crystal, symmetry, system, functional, result, experiment
Ti2CN, P4/nmm, "(110) surface plane, slab: large", the study of adsorption in BEEF-vdW (on RPBE's structures), spread of the adsorption energy of H over BEEF-vdW's ensemble 0.10 eV, -
ZnBeTeSe, R3m, -, HSE06+D3, energy of formation -0.7 eV per atom, -
Be3BaO4, P6322, "ion: Cu, by: interstitial, directions: 1", "a search for hops corrected in HSE06 (with a learned potential, which alone relaxed some or all structures)", "migration barrier for interstitial Cu along the easiest path, by HSE06 1.42 eV", -
TaHfO3N, P21/c, -, HSE06, theoretical band gap 3.6 eV, "Ta0.5Hf0.5N0.5O1.5 (alloy, P21/c): band gap = 2.27 eV (diffuse reflectance)"
NiK2As2, Cmcm, -, r2SCAN, volume 25 Å³ per atom, volume = 26.32 Å³/atom (diffraction)
La2TiN3, Immm, (103) surface, r2SCAN, surface energy 0.6 J/m², -
ordered AgSn0.25Ge0.75PH3I2Br, P1, -, "HSE06 with spin-orbit coupling where it matters, at 300 K", density-of-states mass of the holes in HSE06 0.92 mₑ, -
Ac2Sr29O32, C2/m, -, r2SCAN, net moment 0.0 μB per atom, -
Y4Te4I, I4/m, -, r2SCAN, shear modulus 27 GPa; Young's modulus 68 GPa, -
ThGeO, I41/amd, -, r2SCAN, energy of formation -2.4 eV per atom, -
GaIn5TlO9F3, P1, -, r2SCAN+rVV10, volume 12 Å³ per atom, -
NaLiGa2Te4, I-4, -, HSE06, theoretical band gap 2.5 eV, -
silicon disulfide, P-31c, -, HSE06, theoretical least direct gap 2.31 eV, -
Sc2MnSe2S2, Cm, -, r2SCAN, largest atomic moment 4.30 μB; magnetisation 0.00 T; lead of parallel spins over the best other order -16 meV per magnetic atom, -
Tb5Ag2Sb, Fmmm, (531) surface, r2SCAN+rVV10, work function 3.3 eV, -
Ni2Th, P6/mmm, -, "r2SCAN, from the Fermi surface", mean plasma frequency 4.62 eV, -